DFT results

With MS0, we obtain for Ca2PF (Pmmn) a calculated band gap of 1.70 eV.

Calculations on orthorhombic Sc₂InN₃ (Immm, no. 71) ((010) in-plane biaxial strain of +0.8%) with hybrid DFT (HSE06) yield a calculated band gap of 2.24 eV.

With B1WC, we obtain for cubic Rb₂CsRhF₆ (Fm3̄m, no. 225) a calculated band gap of 4.35 eV.

With DFT (PBEsol), we obtain for rhombohedral Al₂PSb (R3m, no. 160) ((0001) in-plane biaxial strain of -1.2%) a calculated band gap of 0.31 eV.

As measured, LiNbO3 (R3c) has an optical gap of 3.78 eV (single crystal, indirect, non-reduced crystal, optical absorption). With AM05, we obtain for ilmenite-type lithium niobate a calculated band gap of 3.89 eV.

Calculations on orthorhombic Ta₃Ir₆CuAu₂ (Immm, no. 71) with hybrid DFT (HSE06) yield a calculated band gap of 0.00 eV.

With HSEsol, we obtain for Hg3CdSe2Te2 (Pmm2) (on the lattice of Hg3ZnSe2Te2) a calculated band gap of 0.18 eV.

Calculations on monoclinic Al₂S₂ClBr (Cm, no. 8) with PBE0 yield a calculated band gap of 5.18 eV.

Measurements on ZnSnSb2 (I-42d) find a band gap of 0.4 eV. Calculations on tetragonal zinc tin antimonide (I4̄2d, no. 122) with LDA+SOC yield a calculated band gap of 0.00 eV.

With HISS, we obtain for tetragonal LaPtIn₃ (I4mm, no. 107) ((001) in-plane biaxial strain of +2%) a calculated band gap of 0.00 eV.

Calculations on tetragonal CsRbMg₂Sb₂ (P4mm, no. 99) with DD-r2SCANH yield a calculated band gap of 1.97 eV.

Experimentally, unstrained BeS (F-43m) has a band gap of 5.5 eV. Calculations on wurtzite beryllium sulfide ((0001) in-plane biaxial strain of -1%) with TASK yield a calculated band gap of 4.73 eV.

In the lab, unstrained RuB2 (Pmmn) shows a band gap of 0 eV (a metal, no gap). With PBEsol+DMFT, we obtain for orthorhombic ruthenium diboride (applied [001]–[100] shear of +0.75%) a calculated band gap of 0.00 eV.

With r2SCAN+D4, we obtain for rhombohedral BeHg₃TeS₃ (R3m, no. 160) a calculated band gap of 0.72 eV.

Calculations on RbKS (P4/nmm) with hybrid DFT (HSE06) yield a calculated band gap of 3.11 eV.

With hybrid DFT (HSE06), we obtain for tetragonal ScHf₂Pt₃ (P4/mmm, no. 123) a calculated band gap of 0.00 eV.